First-principles data

compound  space group  measured  theory  remark  result
Mg2TiGeO6  R3  -  PBEsol  -  density 4.427 g/cm³; mean distance to the nearest neighbour 1.931 Å; lattice constant a 5.051 Å; lattice constant c 13.50 Å; mean distance from Ge to its 6 nearest neighbours 1.919 Å; mean distance from Ti to its 6 nearest neighbours 1.981 Å
Fe4Co6MnNi5  Fmmm  -  PBE  -  density 8.566 g/cm³; mean distance to the nearest neighbour 2.471 Å; lattice constant a 6.856 Å; lattice constant b 7.178 Å; lattice constant c 14.58 Å; mean distance from Ni to its 12 nearest neighbours 2.508 Å
Al3InSb3N  R3m  -  PBE  -  density 4.757 g/cm³; mean distance to the nearest neighbour 2.291 Å; lattice constant a 8.253 Å; lattice constant c 10.21 Å; mean distance from In to its nearest neighbour 2.432 Å; mean distance from Al to its nearest neighbour 1.969 Å
Li4MnFe3As4O16  Pm  -  PBE  not the ground state  density 4.117 g/cm³; mean distance to the nearest neighbour 1.829 Å; lattice constant a 4.938 Å; lattice constant b 6.137 Å; lattice constant c 10.73 Å; β of the conventional cell 90.09 °
NaSc3HgAs4  P-43m  -  PBE  -  density 4.397 g/cm³; mean distance to the nearest neighbour 2.711 Å; lattice constant a 6.287 Å; mean distance from As to its 5 nearest neighbours 2.718 Å
double perovskite LiBa2ReO6  -  a = 8.121 Å (single crystal, single-crystal diffraction)  PBEsol  -  density 7.043 g/cm³; mean distance to the nearest neighbour 2.116 Å; lattice constant a 8.101 Å; mean distance from Ba to its 12 nearest neighbours 2.867 Å
VInB2O6  R-3  -  PBE  -  density 4.695 g/cm³; mean distance to the nearest neighbour 1.535 Å; lattice constant a 4.776 Å; lattice constant c 15.22 Å; mean distance from In to its 6 nearest neighbours 2.210 Å; mean distance from V to its 6 nearest neighbours 2.041 Å
HfZr3Al4N8  P-3m1  -  PBE  -  density 6.601 g/cm³; mean distance to the nearest neighbour 2.138 Å; lattice constant a 6.025 Å; lattice constant c 5.379 Å; mean distance from Zr to its 6 nearest neighbours 2.316 Å; mean distance from Hf to its 6 nearest neighbours 2.285 Å
CoNiAl2O6 (cobalt nickel aluminum oxide)  R3  -  PBEsol  -  density 5.146 g/cm³; mean distance to the nearest neighbour 1.869 Å; lattice constant a 4.814 Å; lattice constant c 12.91 Å; mean distance from Co to its 6 nearest neighbours 1.900 Å; mean distance from Ni to its 6 nearest neighbours 1.955 Å
In2AlAs3 (indium aluminum arsenide)  Cmc21  -  PBE  -  density 4.863 g/cm³; mean distance to the nearest neighbour 2.574 Å; lattice constant a 4.248 Å; lattice constant b 22.14 Å; lattice constant c 6.990 Å; mean distance from As to its 2 nearest neighbours 2.555 Å
AlGa7As4Sb4  P3m1  -  r²SCAN  -  density 5.219 g/cm³; mean distance to the nearest neighbour 2.514 Å; lattice constant a 8.337 Å; lattice constant c 6.882 Å; mean distance from Ga to its 4 nearest neighbours 2.562 Å; mean distance from Al to its 4 nearest neighbours 2.573 Å
GaSc2SbSeTe5  Pm  -  PBE  -  density 5.275 g/cm³; mean distance to the nearest neighbour 2.814 Å; lattice constant a 7.290 Å; lattice constant b 4.049 Å; lattice constant c 10.85 Å; β of the conventional cell 101.0 °
L12 AgPt3  Pm-3m  a = 3.9 Å (AuCu3 I type (L1_2))  PBE  -  density 18.02 g/cm³; mean distance to the nearest neighbour 2.827 Å; lattice constant a 3.998 Å; mean distance from Pt to its 12 nearest neighbours 2.827 Å; mean distance from Ag to its 12 nearest neighbours 2.827 Å
Sb4SeS3Te2  Pm  -  PBE+D3(BJ)  -  density 5.703 g/cm³; mean distance to the nearest neighbour 2.735 Å; lattice constant a 7.016 Å; lattice constant b 4.037 Å; lattice constant c 9.708 Å; β of the conventional cell 103.8 °
Zr3HfCr2N6 (zirconium hafnium chromium nitride)  P-62m  -  PBEsol  -  density 8.412 g/cm³; mean distance to the nearest neighbour 2.146 Å; lattice constant a 5.236 Å; lattice constant c 5.324 Å; mean distance from Hf to its 6 nearest neighbours 2.193 Å; mean distance from Cr to its 6 nearest neighbours 2.128 Å
HfNbGe2O8  P422  -  PBEsol  -  density 7.567 g/cm³; mean distance to the nearest neighbour 1.860 Å; lattice constant a 5.068 Å; lattice constant c 4.653 Å; mean distance from Ge to its 4 nearest neighbours 1.799 Å
SnSi2S2O4  P1  -  PBEsol  -  density 3.126 g/cm³; mean distance to the nearest neighbour 1.771 Å; lattice constant a 5.147 Å; lattice constant b 5.812 Å; lattice constant c 5.973 Å; mean distance from O to its nearest neighbour 1.616 Å
PdPtCd4MgZn  Fmm2  -  PBE  -  density 9.512 g/cm³; mean distance to the nearest neighbour 2.835 Å; lattice constant a 6.145 Å; lattice constant b 9.304 Å; lattice constant c 20.54 Å; mean distance from Zn to its 12 nearest neighbours 2.951 Å
Ti3Ta2NbC6 (titanium tantalum niobium carbide)  P2/m  -  r²SCAN  -  density 8.669 g/cm³; mean distance to the nearest neighbour 2.175 Å; lattice constant a 5.393 Å; lattice constant b 3.118 Å; lattice constant c 7.636 Å; β of the conventional cell 90.08 °
SnSi5  Pm  -  PBEsol  -  density 3.241 g/cm³; mean distance to the nearest neighbour 2.388 Å; lattice constant a 6.883 Å; lattice constant b 3.966 Å; lattice constant c 9.728 Å; β of the conventional cell 90.21 °
Cu3TaSeS3  R3m  -  PBE  -  density 5.171 g/cm³; mean distance to the nearest neighbour 2.349 Å; lattice constant a 7.996 Å; lattice constant c 9.513 Å; mean distance from S to its 4 nearest neighbours 2.355 Å; mean distance from Se to its 4 nearest neighbours 2.499 Å
Al2GaTe2S2  Pm  -  PBE  -  density 3.932 g/cm³; mean distance to the nearest neighbour 2.448 Å; lattice constant a 6.964 Å; lattice constant b 3.910 Å; lattice constant c 13.87 Å; β of the conventional cell 97.86 °
In3GaP4  Amm2  -  PBEsol  -  density 4.651 g/cm³; mean distance to the nearest neighbour 2.452 Å; lattice constant a 4.078 Å; lattice constant b 8.165 Å; lattice constant c 11.54 Å; mean distance from P to its 4 nearest neighbours 2.500 Å
Hg4Zn2Se2STe3  Pm  -  PBEsol  -  density 7.241 g/cm³; mean distance to the nearest neighbour 2.571 Å; lattice constant a 7.497 Å; lattice constant b 4.331 Å; lattice constant c 10.64 Å; β of the conventional cell 90.56 °
Ta2NbCr3N6  P31m  -  r²SCAN  -  density 8.059 g/cm³; mean distance to the nearest neighbour 1.937 Å; lattice constant a 5.455 Å; lattice constant c 5.555 Å; mean distance from Nb to its 4 nearest neighbours 2.113 Å; mean distance from Ta to its 4 nearest neighbours 2.067 Å
Cu3TaSe2S2  Cmm2  -  PBE  -  density 5.481 g/cm³; mean distance to the nearest neighbour 2.368 Å; lattice constant a 7.844 Å; lattice constant b 8.128 Å; lattice constant c 5.642 Å; mean distance from S to its 4 nearest neighbours 2.348 Å
TaV2C3  P-62c  -  PBEsol  -  density 8.885 g/cm³; mean distance to the nearest neighbour 2.142 Å; lattice constant a 5.019 Å; lattice constant c 5.464 Å; mean distance from Ta to its 6 nearest neighbours 2.178 Å
InAlO3 (indium aluminum oxide)  C2/m  -  LDA  -  density 5.934 g/cm³; mean distance to the nearest neighbour 1.911 Å; lattice constant a 11.13 Å; lattice constant b 3.027 Å; lattice constant c 6.494 Å; β of the conventional cell 103.9 °
AlGa3Sb4 (aluminum gallium antimonide)  P-43m  -  PBE  -  density 5.015 g/cm³; mean distance to the nearest neighbour 2.689 Å; lattice constant a 6.210 Å; mean distance from Ga to its 4 nearest neighbours 2.689 Å; mean distance from Al to its 4 nearest neighbours 2.689 Å
AlGaN2 (aluminum gallium nitride)  P4/mmm  -  PBEsol  -  density 5.835 g/cm³; mean distance to the nearest neighbour 2.070 Å; mean distance from Al to its 6 nearest neighbours 2.070 Å; mean distance from Ga to its 6 nearest neighbours 2.070 Å
Bi2As2SeTe5  P2/m  -  PBE+D3(BJ)  -  density 7.165 g/cm³; mean distance to the nearest neighbour 2.897 Å; lattice constant a 7.270 Å; lattice constant b 4.166 Å; lattice constant c 10.11 Å; β of the conventional cell 103.5 °
bismuth sulphide (Bi2S3)  C2/m  Bi2S3 (orthorhombic, Pnma): density 6.78 g/cm³ (298 K)  r²SCAN+D3(BJ)  -  density 6.615 g/cm³; mean distance to the nearest neighbour 2.605 Å; lattice constant a 14.56 Å; lattice constant b 3.901 Å; lattice constant c 9.109 Å; β of the conventional cell 93.83 °